Computed values

When orthorhombic TaSi in Cmmm, No. 65 is calculated with PBEsol, the transverse acoustic velocity vT in polycrystalline form is 2.870 km s⁻¹ and the elastic Debye temperature θD is 383.2 K. When GaAl3O6 (alloy, R-3c) is measured, the band gap is 7.88 eV (film, XPS energy-loss onset). When GaAl3O6 in R3 (+4.5% uniaxial strain along [0001]) is calculated with rev-vdW-DF2, the calculated band gap is 4.41 eV. We ran GLLB-SC on orthorhombic ZnCdSeTe in Pmm2, No. 25 and found that its hole effective mass (harmonic mean over directions) is 0.226 m_e. When rhombohedral CoCu in R-3m, No. 166 is calculated with PBEsol, the average volume per atom is 10.9 Å³/atom.